Calculated properties

compound & space group & case & theory & remark & result & measured \\
\hline
Hf$_{2}$PS$_{2}$ & R$\bar{3}$m & - & rVV10 & - & lowest zone-center optical phonon frequency (negative if imaginary) 71.65 cm^-1 & - \\
ordered LiCl$_{0.5}$Br$_{0.5}$ & P$\bar{4}$m2 & at 0.5 GPa & BLYP+D3 & - & volume 21.5 Å³ per atom & - \\
MgAl2SeS2Te & P1 & - & PBEsol & - & m$_{e}$* 0.37 mₑ & - \\
Al$_{5}$P$_{3}$AsSb & R3m & - & HISS & - & calculated E$_{g}$ (direct) 1.796 eV & - \\
Hf$_{3}$Zn & P4/mmm & - & PBEsol & - & ρ$_{0λ}$ averaged over transport directions 10.26 10⁻¹⁶ Ω m²; product of resistivity and electron mean free path in the ab plane 8.341 10⁻¹⁶ Ω m²; ρ × λ parallel to the c axis 19.04 10⁻¹⁶ Ω m²; Poisson's ratio (Hill) 0.303; polycrystalline longitudinal sound velocity 3.817 km/s; transverse acoustic velocity v$_{T}$ in polycrystalline form 2.030 km/s & - \\
post-perovskite MgGeO$_{3}$ & - & (100) plane strained biaxially by -0.5% & TPSS & - & volume 9.3 Å³ per atom & unstrained MgGeO3 (C2/c): volume 10.88 Å³/atom (293 K, diffraction) \\
Bi$_{3}$SbO$_{2}$S$_{4}$ & Cm & - & PBEsol & - & lowest zone-center optical phonon frequency (negative if imaginary) 44.92 cm^-1; average ε$_{∞}$ 12.26; directionally averaged long-wavelength refractive index 3.502 & - \\
Zn$_{5}$S$_{3}$SeTe & R3m & (10$\bar{1}$0) plane strained biaxially by +1.5% & PBEsol & - & lowest zone-center optical phonon frequency (negative if imaginary) 35.32 cm^-1 & - \\
La2CoGe & R3m & - & r²SCAN+rVV10 & - & formation energy -0.40 eV/atom & - \\
Cd$_{8}$S$_{6}$SeTe & R3m & - & r²SCAN & doubtful: the gap is so narrow that the bands may be crossed or inverted & calculated E$_{g}$ (direct) 0.120 eV & - \\
HfTiSi & P4/nmm & - & WC & - & density of states within about 0.2 eV of the Fermi energy 0.802 states/eV per atom & - \\
FeCu4S4 & I-42m & - & PET-OMat-S (machine-learned potential) & - & formation energy -0.26 eV/atom & - \\
Ga$_{5}$PAs$_{3}$Sb & R3m & - & N12 & - & volume 23.1 Å³ per atom & - \\
VPt & Pm$\bar{3}$m & - & r²SCAN & doubtful & average electron speed at the Fermi level 3.318 10⁵ m/s; spin polarization near the Fermi level 48.87 % & - \\
In4P3Sb & Amm2 & - & r²SCAN & - & longest In–neighbour distance in the first coordination sphere 2.759 Å & - \\
HfPt & Pmma & - & r²SCAN & - & density of states within about 0.2 eV of the Fermi energy 0.626 states/eV per atom; average electron speed at the Fermi level 4.565 10⁵ m/s & - \\